HSE06@PBE predicts that Cd₃SeTe₂ (space group I-4m2, #119) (uniaxially strained by -1.2% along [100]) has a calculated direct gap Eg,dir of 1.248 eV.
LDA gives ordered Ge₀.₅Si₂.₅N₄ (space group I-4, #82) (+4.5% isotropic strain within the (100) plane) (remark: doubtful) an orientationally averaged effective hole mass (harmonic average) of 1.354 m_0.
PBEsol gives full-Heusler NbFe2Al (space group Fm-3m) (-0.75% biaxial strain in the (001) plane) (remark: without LO-TO splitting) a highest phonon wavenumber at q = 0 (without LO–TO splitting) of 356 cm⁻¹.
LDA gives CaO₂ (space group I4/mmm, #139) (fixed SrO₂ cell) a calculated direct gap Eg,dir of 2.538 eV.
PET-OMat-S (machine-learned potential) predicts that a two-dimensional crystal of HfS₂Se₂Ti (uniaxial strain of +1.6% parallel to the shortest primitive vector) has a ΔE vs. the undeformed cell of 1.857 meV/atom and an in-plane uniaxial stress (+ tensile, − compressive) of 1.002 N/m.
r²SCAN gives Cu₂FN (space group P-4m2, #115) (P = 15 GPa) an average volume per atom of 10.4 Å3/atom.
PBEsol predicts that AlGaMgO₄ (space group R3m, #160) has a heat of formation of -2.48 eV per atom.
PBE predicts that ordered VSe₀.₅S₀.₅ (space group Pmmn, #59) (-0.8% isotropic strain within the (010) plane) has a calculated Eg of 0.00 eV.
PBE0 gives h-BN (space group P6₃/mmc, #194) (uniaxial strain ∥ [1-100]: +1.5%, transverse dimensions constant) a calculated direct gap Eg,dir of 5.480 eV. As measured, BN (hexagonal layered, P63/mmc) has a smallest direct gap of 6.36 eV (film, 300 K, photocurrent excitation spectroscopy).
PBE gives ordered Si₀.₅Ge₀.₅ (space group Pmm2, #25) a longest Ge bond length in the first coordination shell of 2.478 Å.
PBE+D3(BJ) predicts that TiSSe (space group P3m1) has a mass density of 4.560 g/cm³, a mean nearest-neighbour distance of 2.451 Å, a unit-cell parameter a of 3.418 Å, a unit-cell parameter c of 5.720 Å and an average distance from the Ti site to its 6 nearest neighbors of 2.477 Å.
PBE gives Ba₂O₆RuV (space group P4/mmm, #123) (uniaxially strained by +2% along [110]) a ⟨ε⊥⟩ of -0.434 %.